Calculated properties

formula	symmetry	system	functional	remark	largest spin moment on one atom [μB]	measured
γ-HMnO2	P21/c	-	mBJ	not the ground state	3.649	-
Cs₄LiFeBr₈	P4/mmm	-	DFT (PBEsol)	doubtful: the moment doesn't fit the electron count, so bands are partly filled on this k-mesh	2.516	-
Ba3Zr2O7	I4/mmm	neutral O vacancy (site 2 of 3), 24-atom cell	r2SCAN+rVV10	-	0.000	-
Cu₃In₂AlO₆	C2/m	neutral missing copper atom (4-fold site), 36-atom cell	DFT (PBEsol)	-	0.140	-
ZrO2	Pca21	N substituting for O (3-fold site), 12.5% N	r2SCAN meta-GGA	doubtful	0.562	-
H₄CoO₂Cl₂	C2/m	-	WC	-	2.490	ordered moment 3.3 μB (single crystal, for Co, neutron diffraction)
monoclinic CrCl₃	-	freestanding sheet, 2 layers	DFT-LDA	-	2.634	-
SrNiO₂(001) surface	Cmcm	7.4 Å film	PW91	-	1.222	-